DFT results

SrTa2O6 (space group #123) by TASK -> calculated widest gap near the Fermi level 3.208 eV, calculated gap between filled and empty levels 3.208 eV; vs lab value: SrTa2O6 (Pnma): band gap 4.4 eV (powder, diffuse-reflection absorption spectroscopy)
Rh2NiGe (space group #225), (1 1 0) slab, 6.2 Å slab by HSE (remark: doubtful: it includes the strain energy of another functional's geometry) -> surface energy 1.1 J/m2